In the lab, C8H10ClN3O (P-1) at ambient pressure shows a volume of 10.06 Å³/atom (150 K, diffraction). Calculations on C8H10ClN3O [P-1] (at 1 gigapascals) with r2SCAN+D3(BJ) yield a volume of 9 Å³/atom. With HSE06, we obtain for 1T-MoS2 [P-3m1] (at 2 gigapascals) a calculated band gap of 0.0 eV. Calculations on BiVCl6 [R-3] (under uniaxial strain of -2% in the [0001] direction) with HSE06 yield a net magnetic moment of 0.2 μB/atom. With PET-MAD-S 1.6 (machine-learned potential), we obtain for GaTlF6 [R-3] a volume of 13 Å³/atom. Calculations on Zr2CoRuSi2 [C2/m] with PET-OMat-S (machine-learned potential) yield a lowest optical phonon at the zone centre (negative if imaginary) of 140.2 cm⁻¹. Calculations on Hf2WS5Te [P3m1] with r2SCAN+rVV10 yield a formation energy of -1.2 eV/atom. With GW (G0W0@HSE06), we obtain for BClBrI [P21/m] a calculated smallest direct gap of 6.754 eV. With r²SCAN, we obtain for TaRh [P4/nmm] (remark: doubtful) a mean Fermi velocity of 3.945 10⁵ m/s. Calculations on LaAgF4 [P4/mmm] with PBEsol+U+D3(BJ) yield a bulk modulus of 83 GPa. Measurements on C3H9ClSi (P21/m) at ambient pressure find a volume of 11.72 Å³/atom (157 K, diffraction). With r2SCAN+D3(BJ), we obtain for C3H9ClSi [P21/m] (at 4 gigapascals) a volume of 9 Å³/atom. As measured, NaYO2 (C2/c) has a volume of 13.62 Å³/atom (diffraction). Calculations on NaYO2 [R-3m] with r²SCAN yield a volume of 14 Å³/atom. With TPSS, we obtain for full-Heusler MnRh2Si a density of states within about 0.2 eV of the Fermi level of 0.460 states/eV per atom, a mean Fermi velocity of 4.111 10⁵ m/s, a spin polarisation near the Fermi level of 19.08 % and a largest spin moment on one atom of 3.625 μB. With LDA, we obtain for Sc6Bi2SbTe3 [C2/m] (ε_biax = -1.5% in the (001) plane) a density of states within about 0.4 eV of the Fermi level of 0.569 states/eV per atom. With HSE06, we obtain for Mg4Nb2O9 [P63/m] a calculated band gap of 5.7 eV. With mBEEF, we obtain for ScTiTa2O8 [P2] a density of states within about 0.4 eV of the Fermi level of 0.231 states/eV per atom, a spin polarisation near the Fermi level of 99.18 % and a largest spin moment on one atom of 0.857 μB. Calculations on SrEuAu4Sn4 [P4mm] with PBEsol yield a formation energy of -0.6 eV/atom. Calculations on Co4IrNiAl2 [Cmmm] with MACE-MPA-0 (machine-learned potential) yield a bulk modulus of 178 GPa. With PBEsol, we obtain for CoAg [P4/nmm] (remark: without LO-TO splitting) a highest zone-center phonon frequency of 267 cm-1. With revM06, we obtain for C6Br2N4S2 [P21/c] (at 6 GPa) a calculated smallest direct gap of 3.134 eV. With PET-OMAD-S (machine-learned potential), we obtain for BaAuGa2 [Cmcm] (in the BaCuGa2 lattice) a bulk modulus of 71 GPa. Calculations on Ni7Ge [Pmm2] with PBEsol (remark: doubtful) yield a density of 9.377 g/cm³. With r²SCAN, we obtain for Mg2Fe3Ga [R-3m] a net magnetic moment of 1.2 μB/atom. With PBEsol, we obtain for Co6PdNi [Pmm2] a net magnetic moment of 1.4 μB/atom. With PBEsol+SOC, we obtain for LaCrC2 [Amm2] (at 4 gigapascals) a net magnetic moment of 0.3 μB/atom. With PBEsol+DMFT, we obtain for rock-salt CoO [Fm-3m] (-0.8% biaxial strain in the (110) plane) (remark: not the ground state) a largest lasting moment of a d shell in the paramagnet of 2.859 μB and a largest instantaneous moment of a d shell of 2.883 μB. With rev-vdW-DF2, we obtain for AlCl2Br [C2/m] a volume of 30 Å³/atom. With PET-OMAD-S (machine-learned potential), we obtain for La4Al3Cd [C2/m] (remark: without LO-TO splitting) a highest zone-center phonon frequency of 291 cm-1. With rVV10, we obtain for S [I4/mmm] (at 3 GPa) a density of states within about 0.2 eV of the Fermi level of 0.333 states/eV per atom and a mean Fermi velocity of 8.609 10⁵ m/s. With r²SCAN, we obtain for Li2ReSe3 [R-3c] a volume of 17 Å³/atom. Calculations on KYSiSe2S2 [P21] with r²SCAN yield a hole mass (harmonic mean over directions) of 1.620 m_e. With mBEEF, we obtain for Ca2BiNbO6 [C2/m] (under uniaxial strain of -1% in the [010] direction) a hole mass (harmonic mean over directions) of 0.513 m_e. Calculations on TaIr3 [R-3m] with LDA yield a density of states within about 0.4 eV of the Fermi level of 0.415 states/eV per atom.